{"formula": "CaAu6Ge2", "sg": "P6/mmm", "xc": "r2SCAN meta-GGA", "density [g cm⁻³]": 11.55, "E_compound − E_competing phases [meV per atom]": 164, "cohesive energy (E_coh) [eV atom⁻¹]": 3.49, "electronic DOS g(EF) [per eV per atom]": 0.31}
{"formula": "La3Sn", "sg": "Pm-3m", "case": "(221) surface", "xc": "r2SCAN meta-GGA", "remark": "on (221), next to La", "r2SCAN NH3* dissociation barrier [eV]": 0.62, "NH3 dissociation TS energy (r2SCAN) [eV]": -0.207, "DFT-r2SCAN energy of side-by-side NH3 dissociation products [eV]": -2.34}
{"formula": "Ca2B2O5", "sg": "P2_12_12_1", "xc": "r2SCAN meta-GGA", "volume [Å³ per atom]": 12.0, "experiment": "volume = 12.08 Å³/atom (diffraction)"}
{"formula": "InTi3N2", "sg": "P6_3/mmc", "xc": "r2SCAN meta-GGA", "modulus of rigidity [GPa]": 119, "Young's modulus (Y) [GPa]": 292}
{"formula": "Pd5S2", "sg": "C2/c", "xc": "r2SCAN meta-GGA", "modulus of rigidity [GPa]": 26, "Young's modulus (Y) [GPa]": 72}
{"formula": "CaBi3O6", "sg": "R-3", "xc": "r²SCAN+rVV10", "density [g cm⁻³]": 8.03, "E_compound − E_competing phases [meV per atom]": 97, "cohesive energy (E_coh) [eV atom⁻¹]": 4.31, "electronic DOS g(EF) [per eV per atom]": 0.25}
{"formula": "MgAu2F8", "sg": "P2_1/c", "xc": "r²SCAN+rVV10", "elongation of the Wulff polyhedron": 1.132, "Wulff shape flatness": 1.39, "percentage of total facet area from the dominant form in the equilibrium morphology [%]": 34, "Wulff-averaged surface energy [J/m^2]": 0.49, "formation energy of a 5-nanometer particle [eV atom⁻¹]": -1.877, "particle sphericity from the Wulff construction": 0.90}
{"formula": "Co3Ni2", "sg": "R-3m", "xc": "r2SCAN meta-GGA", "modulus of rigidity [GPa]": 105, "Young's modulus (Y) [GPa]": 271}